Calculated properties

[PET-OMAD-S+D3(BJ) (machine-learned potential)] BeZn3Te4 (I-42m, tetragonal), -2% biaxial strain in the (001) plane: mean atomic volume = 25.0 Å³ per atom
[EAM (force field)] α-Zr (P6_3/mmc, hexagonal): mean atomic volume = 23.4 Å³ per atom [measured: volume 23.28 Å³/atom (diffraction)]
[r2SCAN+D3(BJ)-ATM] Ba2InTaO6 (Fm-3m, cubic): mean atomic volume = 14.2 Å³ per atom
[r2SCAN+rVV10] BaNiRuGe2 (F222, orthorhombic): mean atomic volume = 20.4 Å³ per atom
[DFT-r2SCAN] InAlAsSb (Pmm2, orthorhombic), -3.6% biaxial strain in the (100) plane: mean atomic volume = 27.4 Å³ per atom
[DFT (LDA)] NaN3 (R-3m): mean atomic volume = 13.3 Å³ per atom
[OFR2] HfTiMnPt (P4mm, tetragonal): mean atomic volume = 15.3 Å³ per atom
[DFT (LDA)] HfZr2SiC4 (P3m1), -0.75% biaxial strain in the (11-20) plane: mean atomic volume = 14.2 Å³ per atom
[PBEsol+D3] CsRb3TeHI (Imm2): mean atomic volume = 40.5 Å³ per atom
[DFT-PBEsol] Cs2ThCl5I (I4mm): mean atomic volume = 36.9 Å³ per atom
[vdW-DF3-opt2] Ta3TeS (Cmcm, orthorhombic): mean atomic volume = 20.9 Å³ per atom
[DFT (LDA)] Ti2WAl3 (Cmmm, orthorhombic): mean atomic volume = 15.0 Å³ per atom